[PET-OMAD-S+D3(BJ) (machine-learned potential)] Lu2YF3Br6 (space group C2/m) (remark: without LO-TO splitting): highest phonon wavenumber at q = 0 (without LO–TO splitting) = 482 1/cm
[DFT-PBEsol] RhAsSe (space group P213), -1.5% isotropic strain within the (111) plane (remark: without LO-TO splitting): highest phonon wavenumber at q = 0 (without LO–TO splitting) = 289 1/cm
[DFT-PBEsol] Al2NP (space group Pmc21), -3% biaxial strain in the (010) plane (remark: without LO-TO splitting): highest phonon wavenumber at q = 0 (without LO–TO splitting) = 697 1/cm
[rigid-ion Morse (force field)] ilmenite nickel titanium trioxide (space group R-3), uniaxial strain ε = +1.5% along [1-100] (remark: not the ground state; without LO-TO splitting): highest phonon wavenumber at q = 0 (without LO–TO splitting) = 798 1/cm; vs measured: unstrained NiTiO3 (R-3): highest zone-centre phonon = 705 cm⁻¹ (powder, Raman spectroscopy)
[MACE-MPA-0+D3(BJ) (machine-learned potential)] cubic CaSiO3 perovskite (space group Pm-3m), +1% uniaxial strain along [001] (remark: without LO-TO splitting): highest phonon wavenumber at q = 0 (without LO–TO splitting) = 744 1/cm
[DFT (r2SCAN)] In2CuAuTe4 (space group I-42m) (remark: without LO-TO splitting): highest phonon wavenumber at q = 0 (without LO–TO splitting) = 173 1/cm
[DFT-PBEsol] GaCd2CuTe4 (space group I-42m) (remark: without LO-TO splitting): highest phonon wavenumber at q = 0 (without LO–TO splitting) = 191 1/cm
[PET-OMAD-S (machine-learned potential)] AlGa3Sb4 (space group Amm2), uniaxial strain ε = +2.4% along [001] (remark: without LO-TO splitting): highest phonon wavenumber at q = 0 (without LO–TO splitting) = 315 1/cm
[DFT (r2SCAN)] RbCs3Te2 (space group P-4m2) (remark: without LO-TO splitting): highest phonon wavenumber at q = 0 (without LO–TO splitting) = 80 1/cm
[DFT (r2SCAN)] ScAgCd2 (space group Fm-3m), +1.6% biaxial strain in the (111) plane, other dimensions held (remark: without LO-TO splitting): highest phonon wavenumber at q = 0 (without LO–TO splitting) = 203 1/cm
[DFT (r2SCAN)] In2Na2S3Se (space group C2), keeping the Ag2In2S3Se lattice (remark: without LO-TO splitting): highest phonon wavenumber at q = 0 (without LO–TO splitting) = 351 1/cm
[DFT-PBEsol] NiPtZr2Ge2 (space group R3m) (remark: without LO-TO splitting): highest phonon wavenumber at q = 0 (without LO–TO splitting) = 246 1/cm
[DFT-PBEsol] Mg2Cd4Se3STe2 (space group C2) (remark: without LO-TO splitting): highest phonon wavenumber at q = 0 (without LO–TO splitting) = 312 1/cm
[MACE-MPA-0 (machine-learned potential)] MoTaSi (space group Cmcm) (remark: without LO-TO splitting): highest phonon wavenumber at q = 0 (without LO–TO splitting) = 409 1/cm
[DFT (r2SCAN)] GaFe7 (space group Fm-3m) (remark: without LO-TO splitting): highest phonon wavenumber at q = 0 (without LO–TO splitting) = 316 1/cm
[DFT (r2SCAN)] omega-phase titanium (remark: without LO-TO splitting): highest phonon wavenumber at q = 0 (without LO–TO splitting) = 235 1/cm
[MACE-MPA-0 (machine-learned potential)] Ni3La2Ge (space group P-6m2) (remark: without LO-TO splitting): highest phonon wavenumber at q = 0 (without LO–TO splitting) = 213 1/cm
[DFT-PBEsol] Ir2CoScB2 (space group Cccm), -2% isotropic strain within the (010) plane (remark: without LO-TO splitting): highest phonon wavenumber at q = 0 (without LO–TO splitting) = 871 1/cm
[hybrid DFT (HSE06)] Ga2AgZr (space group P4/mmm), 6 GPa (remark: without LO-TO splitting): highest phonon wavenumber at q = 0 (without LO–TO splitting) = 241 1/cm
[hybrid DFT (HSE06)] In4PtIrSr2 (space group Amm2) (remark: without LO-TO splitting): highest phonon wavenumber at q = 0 (without LO–TO splitting) = 157 1/cm
[EAM (force field)] Cu4TiAgPt4 (space group Pmmm), 10 GPa (remark: without LO-TO splitting): highest phonon wavenumber at q = 0 (without LO–TO splitting) = 284 1/cm
[PET-MAD-S 1.6 (machine-learned potential)] BiZn2Sr2SbF2 (space group P4mm) (remark: without LO-TO splitting): highest phonon wavenumber at q = 0 (without LO–TO splitting) = 260 1/cm
[PET-OMAD-S (machine-learned potential)] Al3GaAsSb3 (space group P3m1) (remark: without LO-TO splitting): highest phonon wavenumber at q = 0 (without LO–TO splitting) = 344 1/cm
[SevenNet-0 (machine-learned potential)] GeSn2 (space group P3m1), uniaxial strain ε = +1.5% along [0001] (remark: without LO-TO splitting): highest phonon wavenumber at q = 0 (without LO–TO splitting) = 203 1/cm
[DFT (r2SCAN)] titanium monoarsenide (space group P-6m2) (remark: without LO-TO splitting): highest phonon wavenumber at q = 0 (without LO–TO splitting) = 257 1/cm
[PET-OMat-S (machine-learned potential)] GaInAu2Te4 (space group I-42m) (remark: without LO-TO splitting): highest phonon wavenumber at q = 0 (without LO–TO splitting) = 182 1/cm
[DFT (LDA)] BiSnCu (space group F-43m) (remark: without LO-TO splitting): highest phonon wavenumber at q = 0 (without LO–TO splitting) = 112 1/cm
[DFT-PBEsol] Ta2Ti2GeSi (space group P4mm), on the lattice of Zr2Ti2GeSi (remark: without LO-TO splitting): highest phonon wavenumber at q = 0 (without LO–TO splitting) = 362 1/cm
[DFT-PBEsol] Bi2CdZn3P2N8 (space group P1), keeping the Zn3CdIn2P2N8 lattice (remark: without LO-TO splitting): highest phonon wavenumber at q = 0 (without LO–TO splitting) = 948 1/cm
[hybrid DFT (HSE06)] wurtzite ZnO (space group P63mc) (remark: without LO-TO splitting): highest phonon wavenumber at q = 0 (without LO–TO splitting) = 549 1/cm; vs measured: highest zone-centre phonon = 552 cm⁻¹ (the silent B1 mode, at 10 K, by inelastic neutron scattering, on a single crystal)
[DFT (r2SCAN)] diyttrium triselenide (space group C2/m), +3% biaxial strain parallel to (001), zero out-of-plane strain (remark: without LO-TO splitting): highest phonon wavenumber at q = 0 (without LO–TO splitting) = 214 1/cm
[hybrid DFT (HSE06)] Au2Nb3 (space group I4/mmm), -1.2% isotropic strain within the (001) plane (remark: without LO-TO splitting): highest phonon wavenumber at q = 0 (without LO–TO splitting) = 257 1/cm